compound, symmetry, system, experiment, method, average volume per atom [Å³/atom]
beta-lithium orthotantalate, -, at p = 5 GPa, Li3TaO4 (C2/c) at ambient pressure: volume 9.39 Å³/atom (diffraction), MACE-MPA-0 (machine-learned potential), 9
ScCr2Ge2, I4/mmm, -, -, HSE06, 17
ordered Hf0.25Zr0.75O2, P1, -, -, WC, 11
MgLa2SiO6, R-3, -3.6% (0001) biaxial strain, -, HSE06, 10